Calculated properties

Calculations on ZrO2 in P42/nmc (-1.2% uniaxial strain along [001]) with DFT (PBEsol) yield a volume per atom of 11.0 Å3/atom. When unstrained ZrO2 (P42/nmc) is measured, the volume is 11.13 Å³/atom (diffraction).
With PET-OMat-S (machine-learned potential), we obtain for Ba2TiSnO6 in Pmm2 a volume per atom of 14.1 Å3/atom.
With r²SCAN+D3(BJ), we obtain for orthorhombic bismuth trisulfide (-1.2% (001) biaxial strain) a volume per atom of 24.6 Å3/atom. In experiments on unstrained Bi2S3 (Pnma), the volume is 25.36 Å³/atom (diffraction).
Calculations on In3Au3N2Sb2 in P4mm (at 2 gigapascals) with MACE-MPA-0 (machine-learned potential) yield a volume per atom of 20.5 Å3/atom.
With DFT (PBEsol), we obtain for BaSb2 in P21/m (+2.4% uniaxial strain parallel to [001]) a volume per atom of 34.4 Å3/atom.
With DFT (PBE), we obtain for WSiC2 in R3m a volume per atom of 11.8 Å3/atom.
With DFT (PBE), we obtain for ordered RuGe0.75Si0.25 in R3 a volume per atom of 14.3 Å3/atom.
Calculations on SnNbS2Se2 in P3m1 with PBE+D3(BJ) yield a volume per atom of 21.2 Å3/atom.
With PET-MAD-S 1.6 (machine-learned potential), we obtain for Sn2Cu3Ag3 in Pm (+0.8% (001) biaxial strain) a volume per atom of 16.6 Å3/atom.
With DFT (PBE), we obtain for ordered Cd0.5Hg0.5S0.5Te0.5 in R3m a volume per atom of 31.5 Å3/atom.
With rigid-ion Morse (force field), we obtain for ordered Ba0.5Ca0.5TiO3 in P4mm (-1.5% (001) biaxial strain) (remark: doubtful: it relaxed to a cell whose proportions differ from the given one's by over 8%) a volume per atom of 11.9 Å3/atom.
Calculations on Sn2CSi5 in Cmm2 (-1.5% uniaxial strain parallel to [010]) with DFT (r2SCAN) yield a volume per atom of 20.2 Å3/atom.